Computed values

When Rb$_3$Y$_3$PuO$_8$ (R$\bar{3}$m) is calculated with r²SCAN, the formation energy is -3.05 eV per atom.

When Sr2PtCu (Amm2) is calculated with r²SCAN, the formation energy is -0.53 eV per atom.

We ran r²SCAN on NpAm6O12 (R-3) and found that its formation energy is -3.31 eV per atom.

When Mg2Pt5B (I4mm) is calculated with r²SCAN, the formation energy is -0.67 eV per atom.

We ran r²SCAN on HfTaAl$_6$ (P4/mmm) and found that its formation energy is -0.40 eV per atom.

When K$_6$PdF$_{12}$ (R$\bar{3}$) is calculated with r²SCAN, the formation energy is -2.30 eV per atom.

When Sc$_2$WB$_6$ (P6/mmm) is calculated with r²SCAN, the formation energy is -0.81 eV per atom.

We ran r²SCAN on HfCrGe2 (Pbam) and found that its formation energy is -0.40 eV per atom.

We ran r2SCAN+rVV10 on K$_4$HgBi$_2$ (R$\bar{3}$m) and found that its formation energy is -0.47 eV per atom.

When PbAt$_4$O$_{12}$ (P$\bar{1}$) is calculated with r²SCAN, the formation energy is -0.40 eV per atom.

When C$_{10}$H$_{10}$F$_2$O$_6$ (P$\bar{1}$) is calculated with r2SCAN+rVV10, the formation energy is -0.60 eV per atom.

We ran r²SCAN on La6InBi (P4/mmm) and found that its formation energy is -0.49 eV per atom.

We ran r2SCAN+U+rVV10 on Cs$_3$Rb$_3$VBr$_8$ (R$\bar{3}$m) and found that its formation energy is -1.81 eV per atom.

When AgPdCl$_2$F$_4$ (P$\bar{1}$) is calculated with r²SCAN, the formation energy is -1.09 eV per atom.

When Mn$_2$PtS$_6$ (C2/m) is calculated with r2SCAN+rVV10, the formation energy is -0.66 eV per atom.

When AgPdTe2 (Pmma) is calculated with r²SCAN, the formation energy is -0.19 eV per atom.

When Nb2AuGa (P4/mmm) is calculated with r²SCAN, the formation energy is -0.27 eV per atom.

We ran r²SCAN on Ba$_6$Pt$_3$Au (P2$_1$/m) and found that its formation energy is -0.75 eV per atom.

Experiment gives HfNi (Cmcm) a formation enthalpy of -96.6 kJ/mol (298 K, direct synthesis calorimetry). When CrB-type HfNi is calculated with r²SCAN, the formation energy is -0.50 eV per atom.

We ran r²SCAN on Nb$_2$RhPd (P4/mmm) and found that its formation energy is -0.38 eV per atom.

When Ba$_2$YF$_7$ (P2$_1$/c) is calculated with r²SCAN, the formation energy is -4.32 eV per atom.

When TlMn$_3$S$_6$ (P$\bar{3}$m1) is calculated with r2SCAN+rVV10, the formation energy is -0.75 eV per atom.

We ran r²SCAN on BaIn$_4$Ga$_3$ (P4/mmm) and found that its formation energy is -0.32 eV per atom.

We ran r²SCAN on TbTiSi (P4/nmm) and found that its formation energy is -0.73 eV per atom.

When SnGe(PO4)2 (C2/m) is calculated with r²SCAN, the formation energy is -2.06 eV per atom.

When Mn$_2$O$_3$Br (Pnma) is calculated with r2SCAN+U, the formation energy is -1.55 eV per atom.

When CuRuTaO$_6$ (Pc) is calculated with r2SCAN+U, the formation energy is -1.84 eV per atom.

We ran r²SCAN on NpMnCoP2 (I-4m2) and found that its formation energy is -0.84 eV per atom.

We ran r²SCAN on Ca$_2$Ni$_3$IrSi$_4$ (P$\bar{4}$m2) and found that its formation energy is -0.73 eV per atom.

We ran r²SCAN on Ti$_2$Mn$_2$Sn (Cmmm) and found that its formation energy is -0.07 eV per atom.

Measurements on Zn(NO3)2 (Pa-3) find a formation enthalpy of -115.12 kcal/mol (298 K). We ran r²SCAN on Zn(NO$_3$)$_2$ (R$\bar{3}$) and found that its formation energy is -0.58 eV per atom.

When Y$_4$Sc$_3$S$_8$ (C2/m) is calculated with r²SCAN, the formation energy is -2.24 eV per atom.